Crystal & Space group & Case & Functional & Remark & Volume [Å3/atom] & experiment \\
\hline
3R-AgAlO$_{2}$ & - & - & r2SCAN & - & 11 & AgAlO2 (P63/mmc): volume = 11.09 Å³/atom (diffraction) \\
ilmenite CdSnO$_{3}$ & R-3, rhombohedral & - & r2SCAN+rVV10 & - & 13 & - \\
Cr$_{3}$Co$_{4}$Ge$_{2}$ & P-3m1, trigonal & - & PBEsol & - & 11 & - \\
MgGeN$_{2}$ & R-3m, rhombohedral & - & r2SCAN & - & 14 & - \\
BeS & P-3m1, trigonal & biaxially strained by -1% in the (0001) plane & rVV10 & - & 16 & - \\
YFBr$_{2}$ & Immm, orthorhombic & - & SevenNet-l3i5+D3(BJ) (machine-learned potential) & - & 28 & - \\
NaAlAsH & P6$_{3}$mc, hexagonal & uniaxial strain ∥ [11-20]: +1% & MS-B86bl & - & 20 & - \\
Ga$_{4}$PN$_{2}$Sb & Pm, monoclinic & - & r2SCAN & - & 17 & - \\
HfSn$_{3}$Zr$_{4}$N$_{2}$ & Fmmm, orthorhombic & - & mBEEF & - & 19 & - \\
Y$_{2}$VFeO$_{2}$Se$_{4}$ & C2/m, monoclinic & - & r2SCAN & doubtful: the cell isn't fully relaxed & 17 & - \\
Hf$_{2}$ZnN & P6$_{3}$/mmc, hexagonal & at a pressure of 3 GPa & r2SCAN & - & 15 & - \\
Ca$_{3}$GeS$_{4}$ & Pmm2, orthorhombic & - & PET-OMat-S (machine-learned potential) & - & 23 & - \\
GdSbO4 & P2/c & - & PBEsol & - & 13 & - \\
BaLaZn$_{2}$Si$_{2}$ & P-3m1, trigonal & biaxially strained by -2% in the (0001) plane & r2SCAN & - & 24 & - \\
BaPb$_{2}$F$_{6}$ & Immm, orthorhombic & at a pressure of 7.5 GPa & r2SCAN & - & 17 & - \\
HfO$_{2}$ & Pca2$_{1}$, orthorhombic & uniaxial strain ∥ [001]: -1.5% & vdW-DF3-opt2 & - & 11 & unstrained HfO2 (P21/c): volume = 11.53 Å³/atom (diffraction) \\
Li2HgBr4 & P-42m & - & r2SCAN & - & 29 & - \\
Co2FeSi & Fm-3m & +1.5% biaxial strain in the (001) plane & HSE06 & - & 11 & - \\
Zn$_{4}$STe$_{3}$ & Cm, monoclinic & - & PET-OMat-S (machine-learned potential) & - & 27 & - \\
ZnCdSn2P2As2 & C2 & +3% uniaxial strain along [001] & HSE06 & - & 26 & - \\
In$_{3}$NPAs & Cm, monoclinic & - & r2SCAN & - & 23 & - \\
PbHg$_{4}$Se$_{5}$ & I-4m2, tetragonal & - & r2SCAN & - & 31 & - \\
TlCdRhCl$_{6}$ & P312, trigonal & - & optB88-vdW & - & 28 & - \\
Ga2AlPAs2 & P3m1 & - & r2SCAN & - & 22 & - \\
B5N3PAs & Imm2 & - & PBEsol & - & 8 & - \\
AgCuGa$_{2}$O$_{4}$ & P-6m2, hexagonal & at a pressure of 3 GPa & r2SCAN & - & 11 & - \\
BeCu$_{2}$SnTe$_{4}$ & I-4, tetragonal & - & HSE06 & - & 27 & - \\
Sc2HfN2 & Immm & - & HISS & - & 14 & - \\
Zr$_{4}$Ti$_{2}$O$_{3}$ & C2/m, monoclinic & - & r2SCAN & - & 15 & - \\
ScSb$_{3}$SeTe$_{5}$ & R3m, rhombohedral & - & rVV10 & - & 32 & - \\
Sc$_{2}$Co$_{4}$BCSi$_{2}$ & Amm2, orthorhombic & - & vdW-DF3-opt2 & - & 11 & - \\
Na$_{2}$AuCoO$_{4}$ & Cm, monoclinic & biaxially strained by +0.75% in the (100) plane & r2SCAN+rVV10 & - & 14 & - \\